| Compound | Symmetry | Case | Functional | Remark | Computed band gap E_g [eV] | measured |
|---|---|---|---|---|---|---|
| iron monosilicide | Pm-3m, no. 221 | - | SOGGA11 | - | 0.00 | FeSi (phase not stated): band gap = 0.05 eV (100 to 170 K, transport gap from intrinsic conductivity, intrinsic conductivity Arrhenius fit) |
| ZnGeSb | P-3m1 | - | HSE06 | - | 0.00 | - |
| Cd2MgS3 | P3m1, no. 156 | - | HLE16 | - | 2.93 | - |
| Au2MoPt2 | P-3m1, no. 164 | uniaxially strained by +2% along [1-100], zero transverse strain | HISS | - | 0.00 | - |
| Ag3NbS2SeTe | Cm, no. 8 | under biaxial strain of +1% in the (001) plane | HSE06 | - | 2.07 | - |
| Co8Cr | I4/mmm, no. 139 | - | optB88-vdW | doubtful | 0.00 | - |
| beta-divanadium nitride | P-31m, no. 162 | - | optB88-vdW | - | 0.00 | - |
| ZnSnP2 | P-4m2 | +2% biaxial strain in the (001) plane, other dimensions held | vdW-DF3-opt1 | - | 0.31 | unstrained ZnSnP2 (I-42d): band gap = 1.66 eV (298 K, direct) |
| AcLaS2Se2Tl2 | P2/m, no. 10 | +2.25% shear, axes [010] and [100] | HSE12 | - | 2.78 | - |
| Ta2N | P63/mmc | on the lattice of Mo2N | HSE06 | - | 0.00 | unstrained Ta2N (hexagonal, P63/mmc): band gap = 0 eV (metallic, no gap) |
| ZnAlAsSe | R3m | -1.5% biaxial strain in the (0001) plane, other dimensions held | evGW0@PBEsol | - | 2.65 | - |
| perovskite gadolinium scandate | - | uniaxial strain ∥ [001]: -1% | HSE06 | - | 6.18 | - |
| Au3CuI4 | P-43m, no. 215 | - | LDA | - | 0.00 | - |
| RbScO2 | P4/nmm | - | B1WC | - | 5.09 | - |
| AlCNZr3 | P-3m1, no. 164 | - | HISS | - | 0.00 | - |
| AuTiZn2 | Fm-3m, no. 225 | - | rSCAN | - | 0.00 | - |
| Cd4S2SeTe | I-42m | - | mBJ | - | 1.94 | - |
| Nb5C2N3 | P-6m2 | - | HISS | - | 0.00 | - |
| Hf2N3Ti2 | I4/mmm, no. 139 | - | optPBE-vdW | - | 0.00 | - |
| K4GaBr5 | I4 | +3% biaxial strain in the (001) plane, other dimensions held | MN12-SX | - | 4.21 | - |
| magnesium germanide | P-62m, no. 189 | - | HSEsol | - | 0.00 | Mg2Ge (CaF2 type, Fm-3m): band gap = 0.57 eV (indirect, optical) |
| Sc4HfTiIr6 | C2/m | - | LDA | - | 0.00 | - |
| elpasolite Cs2NaYF6 | Fm-3m | - | HSE06 | - | 9.13 | - |
| ordered Hg0.5Cd0.5S | Cm, no. 8 | - | r2SCAN0 | - | 2.07 | - |
| WHfMo2S8 | P-6m2 | - | vdW-DF-cx | - | 0.00 | - |
| Si2GeSn | Fmm2 | - | PBE0 | - | 0.99 | - |
| skippenite (Bi2Se2Te) | R-3m, no. 166 | at 1.5 GPa | MN12-L | - | 0.95 | Bi2Se2Te (alloy, R-3m) at ambient pressure: band gap = 0.25 eV (ARPES at 10-80 K) |
| Mg6NPSb2 | Fm-3m, no. 225 | in the Mg6NPBi2 lattice | DD-r2SCANH | - | 1.40 | - |
| Ag2ZnO4 | I41/a | - | evGW@r2SCAN | - | 2.22 | - |
| ordered ZnSe0.5Te0.5 | P3m1, no. 156 | - | HSE06 | - | 1.44 | ZnSe0.5Te0.5 (alloy, F-43m): band gap = 2.12 eV |
| SbTiV2 | P42/mmc, no. 131 | - | HSE06 | - | 0.00 | - |
| silver(I) carbonate | P21/m, no. 11 | - | HSEsol | - | 1.80 | band gap = 2.5 eV (monoclinic) |